Simulation summary

compound; space group; theory; volume [Å3/atom]; measured
KRbSn2S3; R-3m; DFT (PBEsol); 34.4; -
zinc blende MgSe; -; DFT (r2SCAN); 26.3; -
chalcopyrite CuAlTe2; -; vdW-DF-cx; 27.9; -
ordered Hf0.8Ti0.2N; I4/m; DFT (PBEsol); 11.1; -
Hg2Zn4SSe5; Cm; DFT (r2SCAN); 24.3; -
TiAuIn; Cmcm; DFT (r2SCAN); 18.4; -
Sr2CuPAs; Cmc2_1; SevenNet-0 (machine-learned potential); 26.5; -
ordered ScIn0.5Ga2Al0.5As4; Pm; DFT (PBEsol); 24.8; -
Sc4CS3; I4/mmm; DFT (r2SCAN); 16.6; -
Zr5Pt3; P-4m2; SevenNet-0 (machine-learned potential); 19.2; -
ordered Mg0.5Zn0.5GeP2; I-4; DFT (PBEsol); 20.8; -
TiHfNbC3; I4mm; DFT (r2SCAN); 11.3; -
NiS2; P21/c; rVV10; 17.3; NiS2 (Pa-3): volume = 15.32 Å³/atom (295 K, diffraction)
Ba2Mg2As2O; I4/mmm; SevenNet-l3i5 (machine-learned potential); 24.9; -
PtPd5GeSi2; Amm2; DFT (r2SCAN); 14.6; -
Sr4Pd4Au4As4BiSb3; I4mm; DFT (PBEsol); 22.6; -